DFT results

At the WC level, Mn2PdNiSb2 in R3m shows a calculated bandgap of 0.0 eV.
At the HSE level, In4Al3NSb6 in R3m, No. 160 shows a calculated bandgap of 0.0 eV.
At the HSE06+D3 level, CO2 in Pnma, No. 62 (at a pressure of 0.5 GPa) shows a calculated bandgap of 8.4 eV.
According to SCAN, HfWB2 in Amm2, No. 38 has a calculated bandgap of 0.0 eV.
At the GW (G₀W₀@r²SCAN) level, W2Mo2Se3Te5 in Cm, No. 8 (at a pressure of 8 GPa) shows a calculated bandgap of 0.7 eV.
At the r²SCAN-L level, C13H10N4O5 in C2, No. 5 (at a pressure of 1 GPa) shows a calculated bandgap of 1.8 eV.
According to PBE0, Al3PAs2 in I-4m2, No. 119 has a calculated bandgap of 2.9 eV.
At the HSEsol level, Pt4AuNi5 in P4/mmm, No. 123 shows a calculated bandgap of 0.0 eV.
According to HSEsol+SOC, CaLaSe2 in P4/mmm, No. 123 (+1.5% equibiaxial strain in (001), other strain components zero) has a calculated bandgap of 0.0 eV.
According to mBEEF, Cu2O in Imma, No. 74 (remark: doubtful: so small a gap may close between the k-points) has a calculated bandgap of 0.1 eV. Experimentally, Cu2O (cuprite, Pn-3m) has a band gap of 2.06 eV.
According to HISS, VPbO2 in R-3m has a calculated bandgap of 0.0 eV.
At the r²SCAN level, Ta2Nb2GeP7 in P1, No. 1 shows a calculated bandgap of 0.0 eV.
At the HSE06+D3 level, N in R-3c, No. 167 (remark: doubtful: the pseudopotential, basis or grid may have caused an error) shows a calculated bandgap of 9.6 eV. Measurements on N2 (Pa-3) find an optical gap of 8.5 eV (film, 6 K, VUV absorption).
At the HISS level, CoSn4 in P4/nbm, No. 125 (-0.5% equibiaxial strain in (001)) shows a calculated bandgap of 0.0 eV.
According to r²SCAN, CoAu2CuIn2 in P3m1, No. 156 has a calculated bandgap of 0.0 eV.
At the HSE level, BaLuCuFeO5 in P4mm, No. 99 (remark: not the ground state) shows a calculated bandgap of 0.0 eV.